DFT results

Formula & Symmetry & System & experiment & Functional & Remark & Result \\
\hline
ordered RuGe$_{0.25}$Si$_{0.75}$ & R3, no. 146 & neutral vacancy on the Ru sublattice (next to 2 Ge, 6 Ru and 5 Si), 32-atom cell, from the pure elements & - & DFT-r2SCAN & - & E$_{f}$ 1.42 eV \\
(10-10) wurtzite cadmium sulphide surface & P6$_{3}$mc, no. 186 & 10.7 Å film & CdS (P63mc): ionisation energy = 7.26 eV (photoemission) & PBE0@PBE & - & IP 6.94 eV \\
Ba1 Bi4 Hg2 Sr3 & Cm, no. 8 & - & - & DFT-PBE & - & DOS within ~0.4 eV of E$_{F}$ 0.223 states/eV per atom \\
Al2 As5 Ga2 In1 & Cm, no. 8 & S-on-As substitution (next to 3 Ga and 1 In), 1 in 15 & - & DFT-PBEsol & - & unit cell dimension a 7.071 Å; b lattice parameter 4.069 Å; unit-cell edge length c 16.77 Å; ⟨d⟩ from the doped site to its 4 NNs 2.529 Å; relative change in volume per atom 0.324 % \\
potassium fluoride (KF) & Fm-3m, no. 225 & (001)-oriented surface, 10.6 Å film & - & DFT-PBEsol & - & electron affinity 0.71 eV \\
Fe1 Ni3 & I4/mmm, no. 139 & - & Fe1 Ni3 (Cu3Au type, Pm-3m): saturation moment per atom = 1.2 μB (ordered, approximate) & DFT-PBEsol & - & net spin moment 1.14 Bohr magnetons per atom \\
Bi1 Na6 O8 Sb1 & P2, no. 3 & - & - & DFT-HSE06 & doubtful: it includes the strain energy of another functional's geometry & ΔE$_{mix}$ vs. P2/c Na$_{3}$BiO$_{4}$ and P2/c Na$_{3}$SbO$_{4}$ 1.186 meV/atom \\
Au1 Co1 Si2 & Pmn2$_{1}$, no. 31 & neutral vacancy on the Au sublattice, 32-atom cell & - & DFT-PBEsol & - & average nearest-neighbor outward relaxation at the defect site -0.181 Å; largest atomic shift in the host crystal 0.508 Å \\
BiSbTe3 & R3m & neutral Bi vacancy, 35-atom cell & - & PBE+D3(BJ) & - & average nearest-neighbor outward relaxation at the defect site -0.084 Å; largest atomic shift in the host crystal 0.150 Å \\
(110) bcc niobium metal surface & - & 13.9 Å film & Nb (Im-3m): mean surface energy = 2.1 J/m² (high temperature, near melting point) & MACE-MPA-0 (machine-learned potential) & - & γ$_{surf}$ 2.05 J m-2 \\
(10-10) Au1 Zn1 surface & P6$_{3}$/mmc, no. 194 & 3.4 Å film & bulk Au1 Zn1 (CsCl type, Pm-3m): band gap = 0 eV (a metal, no gap) & rev-vdW-DF2 & - & calculated bandgap energy 0.00 eV \\
lautite (CuAsS) & Pnma, no. 62 & (010)-oriented surface, 7.7 Å film & - & DFT (LDA) & - & DOS within ~0.2 eV of E$_{F}$ 0.317 states/eV per atom \\
Bi1 Sb1 Se1 Te2 & C2/m, no. 12 & 2D sheet, 2 layers & - & r²SCAN+D4 & - & electron affinity 4.40 eV \\
collapsed tetragonal CaFe2As2 & I4/mmm & (101) surface, 11.0 Å film & CaFe2As2 (122-type iron arsenide, I4/mmm): work function = 2.7 eV ((001) face, photoemission spectroscopy) & DFT-PBE & doubtful & work function φ 4.57 eV \\
Zn2NCl & R3m & - & - & PET-OMAD-S+D3(BJ) (machine-learned potential) & - & lowest zone-centre optic mode frequency (negative when imaginary) 54.87 cm^-1 \\
ZrN & P63/mmc & - & - & DFT-PBE & - & DOS within ~0.2 eV of E$_{F}$ 0.264 states/eV per atom; average band velocity magnitude at E$_{F}$ 4.676 10⁵ m/s \\
Nb4CP3 & P3m1 & neutral Nb vacancy (site 7 of 8), 48-atom cell & - & DFT-r2SCAN & - & average nearest-neighbor outward relaxation at the defect site -0.189 Å; largest atomic shift in the host crystal 0.225 Å \\
diruthenium phosphide (Ru$_{2}$P) & Fm-3m, no. 225 & (111)-oriented surface, 6.3 Å film & - & DFT-PBEsol & - & γ$_{surf}$ 2.08 J m-2 \\
Co2 Fe1 Ni2 Pd3 & Pm, no. 6 & - & - & DFT-PBE & - & DOS within ~0.4 eV of E$_{F}$ 1.076 states/eV per atom; electron spin polarization in an energy window around E$_{F}$ -64.29 %; highest spin magnetic moment among all atomic sites 2.926 Bohr magnetons \\
(010) As3 Br3 Ca2 Si2 surface & Cm, no. 8 & 4.1 Å film & - & DFT-PBEsol & - & average distance from each atom to its closest neighbor 2.440 Å; geometric slab thickness excluding atomic radii 3.401 Å; shortest interatomic distance 2.196 Å \\
ordered Pt$_{2}$Ge$_{0.25}$Si$_{0.75}$ & C2/m, no. 12 & Ga-on-Si substitution (site 1 of 2), 16.7% Ga & - & rSCAN & - & DOS within ~0.4 eV of E$_{F}$ 0.277 states/eV per atom \\
zinc-blende GaSb & F-43m & - & a = 6.094 Å (cubic, 298 K), density = 5.6 g/cm³ (solid at its melting point) & DFT-PBE & - & unit cell dimension a 6.216 Å; theoretical density 5.296 g/cm3; average distance from each atom to its closest neighbor 2.692 Å; mean bond length at the Ga site for 4-fold coordination 2.692 Å \\
In2Te3 & R-3m & sheet, 3 layers & - & PBEsol+D3 & - & work function φ 5.09 eV \\
Ag2 Ge2 Sr1 & I4/mmm, no. 139 & neutral vacancy on the Ag sublattice, 25-atom cell & - & DFT-r2SCAN & - & DOS within ~0.4 eV of E$_{F}$ 0.345 states/eV per atom \\